When CdPbSSe [R3m] is calculated with r2SCAN, the calculated band gap is 1.1 eV. When Pt₃Sn₂Zn₃ [Pm] (+1.6% [010] uniaxial strain) is calculated with PBE, the calculated band gap is 0.0 eV. We ran PBEsol on TaNbO5 [Pm] (+1% uniaxial strain along [100]) and found that its calculated band gap is 1.8 eV. When InN₃Sc₂ [P3̄m1] (-2% [0001] uniaxial strain) is calculated with PBEsol, the calculated band gap is 1.0 eV. When PbSb2O6 [P-31m] is calculated with PBEsol, the calculated band gap is 1.9 eV. Measurements on it find a band gap of 3.54 eV (powder, UV-vis diffuse reflectance). When thortveitite-type In₂O₇Si₂ is calculated with B3LYP, the calculated band gap is 4.7 eV. When NbO₁₀Sb₂Ta [Pm] is calculated with vdW-DF-C09, the calculated band gap is 0.6 eV. We ran LDA on AlInN₂ [P3m1] and found that its calculated band gap is 1.0 eV. Experimentally, Al0.5In0.5N (alloy, wurtzite, P63mc) has an optical gap of 2.56 eV (film, sputtered on sapphire, degenerate n-type 10^20-10^21 cm-3, Burstein-Moss shifted). We ran AM05+U on O₆Si₂Sn [C222] and found that its calculated band gap is 3.5 eV. When Al₂GaIn₂N₈Y₃ [Cm] (-1.2% [100] uniaxial strain) is calculated with r2SCAN, the calculated band gap is 1.8 eV. We ran HSE06@PBE on W2SeTe3 [P3m1] and found that its calculated band gap is 1.0 eV. We ran PBE on GeInS₄Sb [I4̄m2] (cell parameters taken from GeBiSbS₄) and found that its calculated band gap is 0.0 eV. We ran PBE on a sheet of TaWS2Se2 (+1.5% biaxial strain in its plane) and found that its calculated band gap is 0.0 eV. We ran PBEsol on GeSi₇VW₃ [I4mm] and found that its calculated band gap is 0.0 eV. When HfO₄Sn [P4/mmm] is calculated with HSE06@PBE, the calculated band gap is 2.1 eV. We ran r2SCAN on LuO₄Ta [P4̄m2] and found that its calculated band gap is 2.9 eV. We ran PBE+D3(BJ) on high tridymite (O₂Si) and found that its calculated band gap is 5.4 eV. Experiment gives O2Si (P3221) an optical gap of 8.5 eV (the onset of absorption, not the exciton's peak, at 80 K, by optical absorption, on a single crystal). When a nanosheet of MoSTe (uniaxial ε = +1% along the shortest lattice translation) is calculated with PBEsol, the calculated band gap is 1.0 eV. We ran PBEsol0 on BiCsO₂ [C2/c] and found that its calculated band gap is 4.0 eV. We ran rev-vdW-DF2 on SnGeSSe [P21/m] (-1.5% biaxial strain in the (001) plane) and found that its calculated band gap is 0.3 eV. When AlIn₂Sb₃ [P3m1] is calculated with PBEsol (remark: doubtful: the gap is so narrow that the bands may be crossed or inverted), the calculated band gap is 0.1 eV. We ran HSE06 on wurtzite BeTe [P63mc] and found that its calculated band gap is 2.9 eV. Measurements on BeTe (F-43m) find a band gap of 2.8 eV (indirect). When Hf2ZrMoN4 [P3m1] (+1.6% uniaxial strain along [11-20]) is calculated with PBEsol, the calculated band gap is 0.0 eV. We ran optB88-vdW on Pb₂S₂SeSn [I4mm] (+0.5% [100] uniaxial strain) and found that its calculated band gap is 0.0 eV. When Cd₅S₃Se₂ [I4̄m2] is calculated with PBEsol, the calculated band gap is 0.7 eV. When NaLiLa2Hf4O12 [P1] is calculated with HSE06, the calculated band gap is 5.4 eV. We ran PBE on HfO₈SiZn₄ [I4̄] and found that its calculated band gap is 2.5 eV. When As₃SbTa₅ [Cm] (ε_biax = +2% in the (001) plane, all other strains zero) is calculated with PBEsol, the calculated band gap is 0.0 eV. When HfO₈Ti₂Zr [C222] (-3% [010] uniaxial strain) is calculated with r2SCAN, the calculated band gap is 2.5 eV. When TiCo2Be [Fm-3m] (+1.5% biaxial strain in the (110) plane) is calculated with PBEsol, the calculated band gap is 0.0 eV. We ran PBE on LiNbO₃ [C2/m] (uniaxial strain ∥ [100]: +1.6%, transverse dimensions constant) and found that its calculated band gap is 3.6 eV. In the lab, unstrained LiNbO3 (R3c) shows an optical gap of 3.8 eV (single crystal, approximate, absorption edge at 330 nm). When O₂PbSeZr [P4/mmm] (at 7.5 GPa) is calculated with HSE03, the calculated band gap is 1.2 eV.